Task: estimate the r²SCAN result for rock-salt TiN (Fm-3m).
Answer: elastic modulus C44 180.9 GPa, Poisson's ratio (Hill) 0.223, polycrystalline longitudinal elastic wave velocity vl 10.31 km/s, transverse acoustic velocity vT in polycrystalline form 6.156 km/s and θD from elastic constants 956.7 K
When TiN (Fm-3m) is measured, the C44 is 163 GPa (cubic), the Poisson's ratio is 0.19 (cubic), the longitudinal speed of sound is 9.4 km/s (Brillouin scattering), the transverse speed of sound is 5.72 km/s (Brillouin scattering) and the Debye temperature is 636 K (rock-salt (B1)).

Task: estimate the LDA result for ordered In₀.₂Ga₀.₈N (R3m) (+3% biaxial strain in the (0001) plane, other dimensions held).
Answer: computed smallest direct gap 0.656 eV
As measured, In0.2Ga0.8N (alloy, P63mc) has a band gap of 2.58 eV (film, 51 nm, band-edge photoluminescence peak).